DFT results

## gamma-triphosphorus pentanitride in Imm2, orthorhombic, -1.2% equibiaxial strain in (001)
HSE06@PBE results
calculated minimum direct band gap: 4.731 eV

## Na2Mg3Te4 in P-43m
PBE0 results
calculated minimum direct band gap: 3.790 eV

## β-quartz GeO2 in P6222
DFT (PBEsol) results
calculated minimum direct band gap: 2.884 eV
lab value: GeO2 (rutile, P42/mnm): band gap = 4.68 eV (10 K, optical absorption)

## OsAs2 in Pnnm, on the lattice of CoAs2
DFT (PBEsol) results
calculated minimum direct band gap: 0.567 eV